Simulation summary

## MnCo3 (P4/mmm)
DFT-LDA results
DOS within ~0.4 eV of EF: 1.511 states/eV per atom
spin polarisation near the Fermi level: -23.28 %
largest single-site spin moment (m_max): 2.599 Bohr magnetons
observed: Co0.75Mn0.25 (alloy, Fm-3m): ordered moment = 0.6 μB (for Co, average moment)

## In4HgSeTeS (P2/m), m/n superlattice, m = 3, n = 3
DFT (PBEsol) results
DOS within ~0.4 eV of EF: 0.359 states/eV per atom